When MgSiO3 (enstatite, Pbca) is measured, the band gap is 8.8 eV (300 K, normal-incidence specular reflectance). HSE06@PBE predicts that orthorhombic magnesium metasilicate perovskite has a calculated band gap of 8.30 eV.
PBE+D3(BJ) gives MoWO2S2 (P-6m2, hexagonal) a bulk modulus of 79 GPa.
optB88-vdW predicts that MoHfS4 (P-6m2, hexagonal) (remark: doubtful) has a density of states within about 0.2 eV of the Fermi level of 0.126 states/eV per atom.
PET-MAD-S 1.6 (machine-learned potential) gives Hf5SiN8 (I-4, tetragonal) (remark: without LO-TO splitting) a top optical phonon of 807 cm-1.
PBEsol gives ordered SnSe0.5Te0.5 (R-3m, rhombohedral) a lowest optical phonon at the zone centre (negative if imaginary) of 33.14 cm⁻¹.
PBE predicts that CaFCl (P6_3/mmc, hexagonal) (biaxially strained by +1% in the (11-20) plane) has an energy relative to the unstrained cell of 0.598 meV/atom and a mean in-plane stress, positive in tension of 0.486 GPa.
revPBE gives ordered In0.5Al1.5O3 (R3, rhombohedral) (remark: doubtful: it includes the strain energy of another functional's geometry) an energy of formation of -2.46 eV/atom.
In experiments on unstrained SiC (α, hexagonal, P63mc), the hole mass is 1 m_e. PBEsol predicts that 15R-SiC (R3m) (+0.5% uniaxial strain along [0001]) has a hole mass (harmonic mean over directions) of 0.702 m_e, an energy relative to the unstrained cell of 0.437 meV/atom and a uniaxial stress, positive in tension of 2.712 GPa.
PBEsol gives WAgO3 (Pm-3m, cubic) a bulk modulus of 241 GPa.
GLLB-SC predicts that Cd6S5Se (Cm, monoclinic) has a mean electron mass of 0.16 m_e.
PBEsol gives CdSn2O3 (C2/m) (-2.4% uniaxial strain along [010]) a hole mass (harmonic mean over directions) of 1.547 m_e.
PBEsol gives ordered Mg0.5Cd0.5S (P3m1, trigonal) (-3% uniaxial deformation along [11-20]) (remark: without LO-TO splitting) a top optical phonon of 338 cm-1.
rev-vdW-DF2 gives graphite (carbon) (P6_3/mmc, hexagonal) (biaxially strained by +0.5% in the (0001) plane) an energy relative to the unstrained cell of 1.614 meV/atom and a mean in-plane stress, positive in tension of 6.078 GPa.
HSE06@PBE gives Si2GeN4 (P21/m) (-2% uniaxial strain along [100]) a calculated smallest direct gap of 5.540 eV.
PET-OMat-S (machine-learned potential) predicts that Ni4Fe3Mn3 (P4/mmm, tetragonal) (+3.6% uniaxial deformation along [110]) has an energy relative to the unstrained cell of 4.504 meV/atom and a uniaxial stress, positive in tension of 3.670 GPa.
Measurements on unstrained Si3N4 (β, P63/m) find a static permittivity of 7.9 (ceramic, 298 K). PBEsol gives beta-silicon nitride (P6_3/m, hexagonal) ((0001) in-plane biaxial strain of +2.4%, no out-of-plane cell relaxation) a static permittivity of 8.5.
r²SCAN predicts that NbTa3N4O4 (Cm, monoclinic) (biaxially strained by +2% in the (001) plane) has a longest distance from Ta to its first shell of neighbours of 2.437 Å and a strain normal to the (001) plane of -1.085 %.
HSE06 gives lithium hexafluorostannate (Li2SnF6) (P-31m, trigonal) (-0.5% uniaxial deformation along [11-20]) a calculated band gap of 7.36 eV.
PBEsol predicts that La2FeAlO6 (R-3) (+0.8% biaxial strain in the (0001) plane) (remark: doubtful: the cell may not be fully relaxed) has a volume of 11.1 Å³/atom.
PBE+U predicts that VAsO4F (C2/c) has a volume of 13.2 Å³/atom.
Experiment gives SnPtCe (Pnma) a = 7.463, b = 4.628, c = 8.016 Å (on the paper's own axes). PBEsol predicts that SnPtCe (Pnma, orthorhombic) has a lattice constant a of 7.246 Å, a lattice constant b of 4.576 Å, a lattice constant c of 7.986 Å, a density of 11.38 g/cm³ and a mean distance to the nearest neighbour of 2.793 Å.
MACE-MPA-0 (machine-learned potential) predicts that VNbN2 (P-6m2, hexagonal) has an energy relative to the Pmm2 order of -12.39 meV/atom.
GLLB-SC predicts that lead zirconate (PbZrO3) (Amm2, orthorhombic) (-2% uniaxial deformation along [010]) has a calculated smallest direct gap of 5.020 eV.
PBE predicts that Al6Co2RhRu3 (Cm, monoclinic) (biaxially strained by -1.2% in the (001) plane) (remark: doubtful) has a density of states within about 0.4 eV of the Fermi level of 0.473 states/eV per atom.
PBEsol predicts that CuNaK3Cl6 (R-3m, rhombohedral) has a calculated band gap of 0.00 eV.
HSE06@PBE gives Li6S2HI (C2, monoclinic) (biaxially strained by -3% in the (001) plane) a calculated band gap of 3.99 eV.
Measurements on SnO2 (P42/mnm) find a band gap of 3.7 eV (n-type). GW (G0W0 from PBE) predicts that rutile tin dioxide (P4_2/mnm, tetragonal) ([100], [001] shear strain component = +2.25%) has a calculated smallest direct gap of 1.730 eV.
r²SCAN gives Hg2Mg5SeTe6 (Imm2, orthorhombic) a density of 4.905 g/cm³, a mean distance to the nearest neighbour of 2.742 Å, a lattice constant a of 4.555 Å, a lattice constant b of 31.82 Å, a lattice constant c of 6.387 Å and a mean distance from the Mg site to its 4 nearest neighbours of 2.759 Å.
r²SCAN predicts that Ge2SiC (Cm, monoclinic) has a density of states within about 0.2 eV of the Fermi level of 0.137 states/eV per atom.
PET-OMat-S+D3(BJ) (machine-learned potential) predicts that Hf3ZrS8 (C2/m) (-1.5% biaxial strain in the (100) plane) has a volume of 21.0 Å³/atom.
LDA gives LiCaInF6 (P-31c) (remark: doubtful: it includes the strain energy of another functional's geometry) an energy of formation of -3.25 eV/atom.
PBE predicts that FeRuBi2O6 (R3, rhombohedral) (biaxially strained by -1.6% in the (0001) plane) has a volume of 12.7 Å³/atom.